Calculations on a nanosheet of GeSSe with HSE03 yield a computed smallest direct gap of 0.844 eV.

Experiment gives GaAs (F-43m) a band gap of 1.42 eV (cubic, direct). With HSEsol, we obtain for zincblende GaAs (F-43m) a computed smallest direct gap of 1.355 eV.

In experiments on unstrained GaP (F-43m), the smallest direct gap is 2.77 eV (298 K, spectroscopic ellipsometry). Calculations on rhombohedral GaP (R-3m) ((11-20) plane strained biaxially by +2%, remaining dimensions unchanged) with GGA-PBEsol yield a computed smallest direct gap of 1.044 eV.

Experimentally, Mg2Ge (Fm-3m) has a smallest direct gap of 1.64 eV (antifluorite, E0 transition at k = 0, tentative assignment, electroreflectance). With WC, we obtain for cubic Mg2Ge (remark: doubtful: the gap is so narrow that the bands may be crossed or inverted) a computed smallest direct gap of 1.006 eV.

In the lab, unstrained Si3N4 (P31c) shows an optical gap of 5.6 eV (powder, diffuse reflectance edge). Calculations on α-Si3N4 (P31c) ((10-10) plane strained biaxially by +2.4%, remaining dimensions unchanged) with HSE06@PBE yield a computed smallest direct gap of 5.922 eV.

Calculations on a nanosheet of CdPbO2 with HSE yield a computed smallest direct gap of 3.815 eV.

Calculations on monoclinic ordered W0.5Mo0.5O3 (P21) ((001) in-plane biaxial strain of +0.8%) with GGA-PBE yield a computed smallest direct gap of 1.238 eV.

Calculations on monoclinic ordered Zn0.5Cd0.5SiO3 (Cm) ((010) in-plane biaxial strain of +0.75%) with GGA-PBEsol yield a computed smallest direct gap of 1.270 eV.